Simulation summary

Hf3MoN4 [Cmmm] | DFT (PBEsol) | bulk modulus 295 GPa
Ru2GeSi [P21] | DFT (r2SCAN) | bulk modulus 202 GPa
rhombohedral CoCu [R-3m] | MACE-MPA-0 (machine-learned potential) | bulk modulus 175 GPa
cubic CoSnF$_6$ [Fm-3m] | PET-OMat-S (machine-learned potential) | bulk modulus 77 GPa
monoclinic In$_4$Ga$_3$ScN$_8$ [Pm] | MACE-MPA-0 (machine-learned potential) | bulk modulus 120 GPa
orthorhombic NaOH | AM05 | bulk modulus 23 GPa
rhombohedral CsNiP$_3$O$_9$ [R3] | MACE-MPA-0 (machine-learned potential) | bulk modulus 45 GPa
trigonal In$_5$Ga$_3$Te$_8$ [P3m1] | MACE-MPA-0+D3(BJ) (machine-learned potential) | bulk modulus 21 GPa
rock-salt TiN [Fm-3m] | SevenNet-l3i5 (machine-learned potential) | bulk modulus 290 GPa [lab value: bulk modulus 288 GPa (rock salt (B1))]
cubic Nb [Im-3m] | DFT (PBE) | bulk modulus 170 GPa [lab value: bulk modulus 170.3 GPa (bcc)]
L12-ordered Fe$_3$Pt | SevenNet-0 (machine-learned potential) | bulk modulus 157 GPa
cubic BaSnO$_3$ [Pm-3m], at the lattice parameters of BaFeO$_3$ | DFT (r2SCAN) | bulk modulus 299 GPa [lab value: BaSnO3 (cubic perovskite, Pm-3m): bulk modulus 178 GPa (powder, high-pressure x-ray diffraction)]
orthorhombic VTiSi$_2$ [Cmmm] | PET-MAD-S 1.6 (machine-learned potential) | bulk modulus 146 GPa
hexagonal GaP [P6$_3$/mmc] | PBE+D4 | bulk modulus 96 GPa [lab value: GaP (F-43m): bulk modulus 89.3 GPa]
cubic Cs$_3$P [Fm-3m], at 2 gigapascals | PBE+D3(BJ) | bulk modulus 24 GPa
tetragonal ZrTi$_4$N$_5$ [I4/m] | MACE-MPA-0 (machine-learned potential) | bulk modulus 245 GPa
orthorhombic In$_5$AlAs$_4$N$_2$ [Pmm2] | SevenNet-l3i5 (machine-learned potential) | bulk modulus 58 GPa
Li3N [P6/mmm] | PET-OMAD-S+D3(BJ) (machine-learned potential) | bulk modulus 60 GPa
rhombohedral TaSi$_4$C$_5$ [R3m] | PET-MAD-S 1.6 (machine-learned potential) | bulk modulus 206 GPa
cubic Fe [Fm-3m] | DFT (PBEsol) (remark: doubtful) | bulk modulus 317 GPa [lab value: Fe (bcc, Im-3m): bulk modulus 173 GPa]
GaIn2B3Sb6 [P3m1] | PET-MAD-S 1.6 (machine-learned potential) | bulk modulus 59 GPa
rhombohedral TaNb$_2$V$_2$N$_5$ [R3m] | PET-OMAD-S (machine-learned potential) | bulk modulus 297 GPa
monoclinic YScTi$_2$O$_7$ [C2] | SevenNet-l3i5 (machine-learned potential) | bulk modulus 125 GPa
wurtzite CdTe [P63mc] | DFT (PBEsol) | bulk modulus 42 GPa [lab value: CdTe (zincblende, F-43m): bulk modulus 42 GPa]
monoclinic Na$_2$TaNbO$_6$ [Pm] | SevenNet-l3i5 (machine-learned potential) | bulk modulus 151 GPa
rhombohedral ZnSnBi$_2$ [R3m] | PET-MAD-S 1.6 (machine-learned potential) | bulk modulus 37 GPa
rhombohedral Sn$_2$SSe [R-3m] | DFT-LDA | bulk modulus 64 GPa
cubic KSnF$_3$ [Pm-3m] | DFT (PBEsol) | bulk modulus 44 GPa
Co2PdNi [P21/m] | MACE-MPA-0 (machine-learned potential) | bulk modulus 185 GPa
zinc-blende CuBr | DFT (PBE) | bulk modulus 43 GPa [lab value: bulk modulus 39 GPa (zincblende)]
orthorhombic Fe$_2$CoPd [Cmmm] | EAM (force field) | bulk modulus 158 GPa
rhombohedral In$_4$GaSb$_5$ [R3m] | PET-OMAD-S (machine-learned potential) | bulk modulus 42 GPa